Calculated properties

DFT-HSE06 gives Nb3 Ti5 [P4/mmm] (remark: doubtful: it includes the strain energy of another functional's geometry) an E_f of 0.13 eV atom⁻¹.
SCAN+rVV10 predicts that Bi2 O2 Se1 [I4/mmm] ((110) biaxial strain, ε = -3%) has a theoretical Eg of 0.59 eV.
DFT-HSE06 predicts that Ag2 S3 Te1 Ti1 Zn1 [Cm] (remark: doubtful) has a directionally averaged hole effective mass (harmonic mean) of 1.074 mₑ.
AM05 gives Mg4YSc3Ir2 [Amm2] an average volume per atom of 21.1 Å^3/atom.
HISS gives Hg1 Mg2 S4 Zn1 [P3m1] (at 4 gigapascals) a theoretical Eg of 2.77 eV.
PET-OMAD-S (machine-learned potential) predicts that Ag1 Al1 [Pmmn] has an average volume per atom of 16.1 Å^3/atom. In experiments on Ag1 Al1 (R-3m), the volume is 17.18 Å³/atom (diffraction).
DFT-PBEsol gives C2 Cd1 N2 Se2 [C2/c] an E_f of 0.30 eV atom⁻¹.
DFT-HSE06 predicts that NiAl7 [C2/m] has a theoretical Eg of 0.00 eV.
DFT-HSE06 gives Mn1 Na1 Sb1 [P4/nmm] (remark: not the ground state) an E_f of -0.41 eV atom⁻¹.
DFT-PBEsol predicts that cubic perovskite BaCrO3 [Pm-3m] (remark: not the ground state) has an E_f of -2.40 eV atom⁻¹.
PET-OMat-S (machine-learned potential) gives B2NP [P-4m2] a B0 of 220 GPa.
DFT-HSE06 gives Al3 Cu2 Pd1 [P4/mmm] a theoretical Eg of 0.00 eV.
PET-OMAD-S (machine-learned potential) gives Pt1 Ti4 Zn1 [Cmmm] a polycrystalline shear modulus in the Voigt-Reuss-Hill approximation of 55.92 GPa, a VRH Young's modulus of 147.4 GPa, a Poisson's ratio (Hill) of 0.318, an aggregate compressional wave velocity VP of 5.113 km/s, a speed of sound (shear waves, polycrystal) of 2.641 km/s and a Debye characteristic temperature from elastic data of 352.3 K.
DFT-r2SCAN gives Ir1 Nb1 Ta1 Ti1 [F-43m] ((001)-plane biaxial strain: -1.5%, cell clamped out of plane) a lowest zone-center optical phonon frequency (negative if imaginary) of 163.0 cm⁻¹.
DFT-HSE06 gives Al2 Co3 V1 [P4/mmm] a density of states within about 0.2 eV of the Fermi energy of 0.268 states/eV per atom, a near-EF spin polarization of 34.49 % and a largest on-site spin moment of 1.524 Bohr magnetons.
DFT (LDA) predicts that Cu1 Ge1 Sr1 [P63/mmc] ((11-20) biaxial strain, ε = +1.6%) has an average volume per atom of 22.5 Å^3/atom.
DFT-HSE06 predicts that Cu4 Mg1 Sc1 [F-43m] (uniaxially strained by +1% along [111]) has an average volume per atom of 14.9 Å^3/atom.
DFT-r2SCAN gives Al2 Ga1 In1 P4 [P-42m] (uniaxially strained by +0.8% along [001]) (remark: without LO-TO splitting) a top zone-centre optical mode of 424 cm⁻¹.
DFT-HSE06 gives Sc2InN3 [Immm] (+2% uniaxial strain along [100]) a theoretical minimum direct band gap of 2.864 eV.
PET-OMat-S (machine-learned potential) predicts that Mg2SiSe4 [I-42m] has an E_f of -0.88 eV atom⁻¹.
WC gives Al5 Co1 Ta1 Ti1 [P4/mmm] (in the unit cell of TiTaNbAl5) a magnetic moment per atom of 0.30 μB per atom.
DFT-r2SCAN predicts that Ca3 S2 Sr1 Te2 [Cmmm] ((001) biaxial strain, ε = -0.75%) has a longest Sr bond length in the first coordination shell of 3.149 angstrom and a perpendicular strain ε⊥ along the (001) normal of 0.454 %.
DFT (LDA) predicts that Al4 As1 In2 N5 [Cm] has a density of states within about 0.4 eV of the Fermi energy of 0.046 states/eV per atom.
HSE06+D3(BJ) predicts that F3 P1 [Ama2] (at 0.5 gigapascals) has a theoretical minimum direct band gap of 7.437 eV.
DFT-HSE06 gives B2 Cu1 O4 [C2/c] (remark: not the ground state) a ρ of 4.392 g cm⁻³, a mean nearest-neighbour (NN) spacing of 1.520 angstrom, a lattice parameter along the a axis of 9.100 angstrom, a unit-cell parameter b of 5.851 angstrom, a lattice parameter c of 4.355 angstrom and a ∠(a, c) of the conventional cell of 103.4 deg. As measured, B2 Cu1 O4 (I-42d) has a density of 3.859 g/cm³ (298 K).
PBEsol+DMFT predicts that F4 Mo1 N2 [P-1] (uniaxially strained by +1.6% along [100]) has a largest paramagnetic-state d-shell local moment at long times of 1.885 Bohr magnetons and a highest instantaneous on-site magnetic moment of the d electrons of 2.110 Bohr magnetons.
DFT (LDA) gives Cd1 O1 [Pm-3n] a theoretical Eg of 0.15 eV. In experiments on Cd1 O1 (Fm-3m), the optical gap is 2.3 eV.
PET-OMat-S+D3(BJ) (machine-learned potential) gives I2 Se2 Ti1 [C2/m] (remark: without LO-TO splitting) a top zone-centre optical mode of 326 cm⁻¹.
DFT-PBEsol gives Ag1 Au1 Pd2 Si4 Sr2 [C222] an E_f of -0.62 eV atom⁻¹.
DFT-PBEsol gives F6 Hg1 Li2 Mg1 [R3] (uniaxially strained by +3% along [0001]) a static dielectric constant κ of 9.8.
DFT-PBEsol predicts that ordered In0.5Al0.5N [R-3m] ((11-20)-plane biaxial strain: +1.6%, cell clamped out of plane) has an E_strained − E_unstrained of 8.019 meV/atom and an average in-plane stress (tensile positive) of 7.837 GPa.
r²SCAN+D3(BJ) predicts that Bi3 Sb1 Se3 Te3 [R3m] has a lowest zone-center optical phonon frequency (negative if imaginary) of 15.99 cm⁻¹.